Simulation summary

Q: What does RPBE give for TiRuAgAl (I-4m2)?
A: The density of states within about 0.2 eV of the Fermi level is 0.701 states/eV per atom and the mean Fermi velocity is 3.273 10⁵ m/s.

Task: estimate the DFT-PBEsol result for half-Heusler TiPtGe (at 6 gigapascals).
Answer: calculated band gap 0.91 eV

Task: estimate the PET-MAD-S 1.6 (machine-learned potential) result for tetragonal GaBAs2 (P-4m2) (biaxial ε∥ = +1%, (001) plane).
Answer: volume 18.2 Å³/atom

Task: estimate the DFT-PBEsol result for L12 scandium trialuminide.
Answer: formation energy -0.48 eV/atom
In experiments on ScAl3 (Pm-3m), the formation enthalpy is -174 kJ/mol (L12 ordered cubic, 300 K).

Q: What does PET-OMat-S (machine-learned potential) give for AgNiAl3 (P3m1)?
A: The bulk modulus is 109 GPa.

Task: estimate the GW (G0W0 from PBE) result for trigonal BaAlSiH (P3m1).
Answer: calculated band gap 1.00 eV

Q: What does PET-MAD-S 1.6+D3(BJ) (machine-learned potential) give for trigonal ordered Mg0.5Zn0.5Se (P3m1) ((0001) biaxial strain, ε∥ = +2%, ε⊥ = 0)?
A: The energy relative to the unstrained cell is 7.301 meV/atom and the mean in-plane stress, positive in tension is 2.322 GPa.

Q: What does RPBE+D3 give for cubic caesium auride (Pm-3m)?
A: The mean electron effective mass is 0.31 m_e.